1. cubic MnFe$_4$Ru$_7$Ga$_4$ (P$\bar{4}$3m): r2SCAN magnetic moment 0.7 Bohr magnetons per atom
2. tetragonal SrSnP (P4/nmm): r2SCAN G-modulus 25 GPa, E 64 GPa
3. rhombohedral EuSi(BO$_3$)$_2$ (R$\bar{3}$): r2SCAN (remark: the magnetic order is undecided) largest local moment 6.78 Bohr magnetons, saturation magnetisation μ_0M_s 0.80 T, FM stabilisation energy against the most favourable competing order 0.0 meV per magnetic atom
4. VF2 (P21212): r2SCAN+U+rVV10 cell volume per atom 12 Å^3/atom [measured: VF2 (P42/mnm): volume 12.44 Å³/atom (diffraction)]
5. o-ScRuSi: r2SCAN compression modulus 162 GPa
6. tetragonal Ba$_2$U$_2$ZrO$_{10}$ (I4/mmm), no spin: r2SCAN+U cell volume per atom 15 Å^3/atom
7. HfCuSn (P63/mmc): r2SCAN ρ 10.79 g/cm³, energy relative to the most stable decomposition products -26 meV atom⁻¹, E$_{coh}$ 4.80 eV atom⁻¹, total DOS at the Fermi energy 0.21 per eV per atom
8. D019 Fe3Sn (P63/mmc): r2SCAN largest local moment 2.78 Bohr magnetons, saturation magnetisation μ_0M_s 1.64 T, magnitude of the spin polarisation P at the Fermi energy 33 %, FM stabilisation energy against the most favourable competing order 49 meV per magnetic atom [measured: ordered moment 2.2 μB (for Fe, saturation magnetisation), saturation magnetisation 1.48 T (300 K)]
9. hexagonal La$_4$Y$_3$Pd$_3$ (P6$_3$mc): PBE ρ 6.42 g/cm³, energy relative to the most stable decomposition products 28 meV atom⁻¹, E$_{coh}$ 4.58 eV atom⁻¹, total DOS at the Fermi energy 1.62 per eV per atom
10. tetragonal BiCdO$_2$I (P4mm): r2SCAN+rVV10 magnetic moment 0.0 Bohr magnetons per atom
11. cubic LiRu$_2$Si (Fm$\bar{3}$m): r2SCAN ρ 8.23 g/cm³, E$_{coh}$ 5.05 eV atom⁻¹, total DOS at the Fermi energy 0.89 per eV per atom
12. orthorhombic NbNiAl (Cmcm): PBE compression modulus 175 GPa
13. Sr41Zn19 (P2/m): r2SCAN ρ 3.32 g/cm³, energy relative to the most stable decomposition products 31 meV atom⁻¹, E$_{coh}$ 1.79 eV atom⁻¹, total DOS at the Fermi energy 0.98 per eV per atom
14. monoclinic Li$_{10}$O$_3$I$_4$ (C2/m): PBE computed band gap E$_g$ 3.5 eV
15. monoclinic Fe$_3$O(TeO$_3$)$_3$Cl (P2$_1$/c): r2SCAN+U E$_f$ -1.4 eV atom⁻¹
16. Cs3NiO2(O2)2 (P-1): r2SCAN+U (remark: the magnetic order is undecided) largest local moment 0.82 Bohr magnetons, saturation magnetisation μ_0M_s 0.16 T, FM stabilisation energy against the most favourable competing order 0.8 meV per magnetic atom
17. monoclinic lithium magnesium germanate (Li$_2$MgGeO$_4$) (P2/c): r2SCAN E$_f$ -2.3 eV atom⁻¹
18. orthorhombic ScCrFeSi$_2$ (Pbcm): r2SCAN largest local moment 2.34 Bohr magnetons, saturation magnetisation μ_0M_s 0.00 T, FM stabilisation energy against the most favourable competing order -328 meV per magnetic atom
19. rhombohedral V$_3$SiB$_4$ (R$\bar{3}$m): r2SCAN G-modulus 131.5 GPa, E 331 GPa
20. monoclinic CoFeVO$_5$ (C2/m): r2SCAN+U E$_f$ -1.9 eV atom⁻¹
21. cubic thallium monochloride (TlCl) (P2$_1$3): r2SCAN+rVV10 magnetic moment 0.0 Bohr magnetons per atom
22. orthorhombic ScBC (Pmmm): r2SCAN ρ 4.17 g/cm³, E$_{coh}$ 6.53 eV atom⁻¹, total DOS at the Fermi energy 0.11 per eV per atom
23. tetragonal CuAl$_2$PN$_4$ (I$\bar{4}$): r2SCAN cell volume per atom 10 Å^3/atom
24. triclinic AgHg$_2$AuO$_4$ (P$\bar{1}$): HSE06 computed band gap E$_g$ 1.7 eV
25. monoclinic Cu$_2$FeVO$_4$ (P2$_1$/m), transition: Néel: r2SCAN+U fit to orders, Monte Carlo Néel temperature from energy mapping 73 K
26. orthorhombic vanadous chloride (VCl$_2$) (Pmma): HSE06 largest local moment 2.38 Bohr magnetons, saturation magnetisation μ_0M_s 0.00 T
27. Cs2HgTe (Fm-3m): PBE ρ 5.21 g/cm³, energy relative to the most stable decomposition products 5 meV atom⁻¹, E$_{coh}$ 1.79 eV atom⁻¹
28. orthorhombic MnFe$_3$Ge$_2$ (Amm2): r2SCAN E$_f$ 0.0 eV atom⁻¹
29. triclinic Bi$_2$MnCrO$_6$ (P1): r2SCAN+U ferromagnetic stabilization energy at fixed geometry 3.2 meV per magnetic atom, change in E$_{AFM}$ − E$_{FM}$ per 1% volume expansion 0.86 meV per magnetic atom, relative volume difference between parallel and antiparallel spin alignments (parallel minus antiparallel) 0.21 %, ratio of magnetic moment magnitudes, parallel to antiparallel spin order 1.01, absolute change in the FM–AFM energy difference for a 1% volume increase 0.86 meV per magnetic atom, magnitude of the volume change needed to make the two magnetic orders degenerate 1.2 %
30. tetragonal CaY$_2$S$_4$ (I$\bar{4}$2d): r2SCAN E$_f$ -2.4 eV atom⁻¹
31. BaGaSn (P3m1): r2SCAN magnetic moment 0.0 Bohr magnetons per atom
32. NiPdHg4 (P4/mmm): r2SCAN E$_f$ -0.1 eV atom⁻¹